Formula  Symmetry  System  Functional  Remark  Result  experiment
ordered In$_{0.75}$Ga$_{0.25}$P$_{0.25}$Sb$_{0.75}$  R3m  at 1.5 GPa  r2SCAN  -  electronic DOS in a window of about ±0.2 eV centered on the Fermi energy 0.028 states/eV per atom  -
CuIn$_{3}$Sb$_{2}$Te$_{2}$  P$\bar{4}$m2  -  r2SCAN  -  average volume per atom 32.8 Å^3/atom  -
ordered Cd$_{0.4}$Zn$_{0.6}$Te  I$\bar{4}$m2  on the lattice of Mg2Zn3Te5  r2SCAN  -  mean nearest-neighbour (NN) spacing 2.680 angstrom; avg. NN distance at the Cd site (4 neighbors) 2.802 angstrom  -
AgAuIn$_{2}$  Amm2  -  PET-OMat-S (machine-learned potential)  -  compression modulus 60 GPa  -
Zr2PtH2  I4/mmm  -  HSE06  -  computed VBM–CBM gap 0.00 eV  -
Ca$_{2}$Zn$_{2}$In  Immm  -  PBEsol  -  lowest zone-center optical phonon frequency (negative if imaginary) 74.15 cm-1  -
SiTe (silicon monotelluride)  Cmc2$_{1}$  -  rVV10  -  average volume per atom 29.3 Å^3/atom  -
ordered Ga$_{0.2}$In$_{0.8}$N  Imm2  -  r2SCAN  -  lattice parameter along the a axis 3.453 angstrom; lattice parameter b 17.36 angstrom; cell parameter along the c axis 4.898 angstrom; density 6.775 g/cm3; mean nearest-neighbour (NN) spacing 2.077 angstrom; average distance from N to its 4 nearest neighbors 2.123 angstrom  -
Mg$_{4}$HgZnO$_{6}$  P$\bar{3}$m1  -  AM05  -  ΔH$_{f}$ -2.10 eV/atom  -
SrSn4Se5  Immm  -3% uniaxial strain along [010], other dimensions held  PBEsol  without LO-TO splitting  highest-frequency Γ mode without LO–TO splitting 217 cm-1  -
KNbF$_{6}$ (potassium hexafluoroniobate)  Fm$\bar{3}$m  -  vdW-DF  -  average volume per atom 23.5 Å^3/atom  KNbF6 (P-4c2): volume = 16.85 Å³/atom (diffraction)
MgZnSi2As4  Pc  -  B1WC  -  computed VBM–CBM gap 1.95 eV  -
Co$_{5}$Pd  P$\bar{3}$m1  -  CHGNet 0.3.0 (machine-learned potential)  -  average volume per atom 11.9 Å^3/atom  -
ordered Zn$_{2}$Ga$_{0.5}$Al$_{0.5}$  Pmmm  -  HSE06  doubtful: it includes the strain energy of another functional's geometry  ΔH$_{f}$ 0.05 eV/atom  -
ordered Mg$_{0.25}$Zn$_{0.75}$ZrRh  I4mm  -0.8% uniaxial strain along [001]  r2SCAN+rVV10  -  electronic DOS in a window of about ±0.4 eV centered on the Fermi energy 0.578 states/eV per atom; strain-induced change in total energy 0.404 meV atom⁻¹; uniaxial normal stress (compression negative) -1.133 GPa  -
LaPdGeN  P4/nmm  -  HSE06  -  computed VBM–CBM gap 0.00 eV  -
SrLaPd$_{2}$  P4/mmm  -  GAM  -  electronic DOS in a window of about ±0.2 eV centered on the Fermi energy 0.735 states/eV per atom; isotropic shear modulus μ (Hill approximation) 18.02 GPa; Hill-averaged Young's modulus 47.00 GPa; second-order elastic constant C$_{11}$ 67.69 GPa; second-order elastic constant C$_{12}$ 29.15 GPa; second-order elastic constant C$_{13}$ 23.67 GPa  -
W2Al  P-3m1  -  HISS+SOC  -  lowest zone-center optical phonon frequency (negative if imaginary) 166.6 cm-1  -
ZrTiPd  P4/nmm  -  MACE-MPA-0 (machine-learned potential)  without LO-TO splitting  highest-frequency Γ mode without LO–TO splitting 272 cm-1  -
Ba$_{2}$LaSbO$_{6}$  R$\bar{3}$  -  HSE06+BSE  doubtful  E$_{b}$ (lowest direct exciton) 0.833 eV; real part of the complex refractive index at 589 nm with excitonic effects 2.028  -
β-CoGa  -  +3% biaxial strain in the (111) plane, other dimensions held  r2SCAN  -  mean nearest-neighbour (NN) spacing 2.463 angstrom; shortest Ga–neighbor distance in the first coordination shell 2.463 angstrom; first-shell Ga bond distance (max.) 2.529 angstrom  -
In3AlNSb3  Amm2  +3% shear strain between [010] and [001]  PBEsol  -  electronic DOS in a window of about ±0.2 eV centered on the Fermi energy 0.259 states/eV per atom; strain-induced change in total energy 1.616 meV atom⁻¹; tangential stress 0.626 GPa  -
In$_{2}$Ga$_{2}$BN$_{5}$  R3m  -  HSE06  -  computed smallest direct gap 1.490 eV  -
ordered In$_{0.25}$Ga$_{0.75}$P$_{0.5}$Sb$_{0.5}$  P3m1  -  optB88-vdW  -  electronic DOS in a window of about ±0.2 eV centered on the Fermi energy 0.047 states/eV per atom  -
Rb$_{2}$SeBr$_{4}$  I4/mmm  +2% biaxial strain in the (110) plane, other dimensions held  SG4  without LO-TO splitting  highest-frequency Γ mode without LO–TO splitting 182 cm-1  -
In2O3  Pnnm  -  PBEsol  -  elastic Debye temperature θ$_{D}$ 247.3 K  -
CsSnGaF$_{6}$  P1  -2.4% uniaxial strain along [001]  PBEsol  -  lowest zone-center optical phonon frequency (negative if imaginary) 45.93 cm-1  -
Co$_{2}$NiSi$_{3}$P$_{6}$  C2  -  MACE-MPA-0 (machine-learned potential)  -  isotropic shear modulus μ (Hill approximation) 23.78 GPa; Hill-averaged Young's modulus 65.65 GPa; maximum phonon frequency at Γ (simulation cell) 363.3 cm-1; mixing energy relative to NiSiP$_{2}$ and CoSiP$_{2}$ in the P$\bar{4}$m2 structure -2.780 meV atom⁻¹; ν$_{H}$ 0.381; polycrystalline P-wave velocity 5.731 km/s  -
Y$_{2}$IrPdC  P4/mmm  -  PBEsol  without LO-TO splitting  highest-frequency Γ mode without LO–TO splitting 897 cm-1  -
MnPt$_{3}$  Pm$\bar{3}$m  on the lattice of MnFe3  PBEsol  without LO-TO splitting  highest-frequency Γ mode without LO–TO splitting 434 cm-1  -
NaLa$_{2}$TaO$_{6}$  P2$_{1}$/c  +1.5% shear strain between [010] and [100]  DD-RSH-CAM  -  computed VBM–CBM gap 7.10 eV  -
ScTiIr$_{2}$  Cmmm  -  WC  -  electronic DOS in a window of about ±0.2 eV centered on the Fermi energy 0.607 states/eV per atom; mean Fermi velocity ⟨v$_{F}$⟩ 4.505 10⁵ m/s  -